Computed values

Compound  Symmetry  System  Functional  Result  experiment
LaTi2PdAu  I4mm, no. 107  with the lattice vectors of LaTi2PdRh  MS-B86bl  DOS within ~0.2 eV of EF 1.097 states/eV per atom  -
manganese aluminum boride MAB phase  -  ε_biax = +3% in the (001) plane  r2SCAN meta-GGA  DOS within ~0.2 eV of EF 0.433 states/eV per atom; degree of spin polarisation around EF 15.22 %; largest local magnetic moment (spin contribution) 0.830 μB; strain energy Es 25.99 meV per atom; ⟨σ∥⟩ (tension positive) 12.33 GPa  unstrained Mn2AlB2 (Cmmm): ordered moment 0.71 μB (for Mn, 1.6 K, neutron powder diffraction)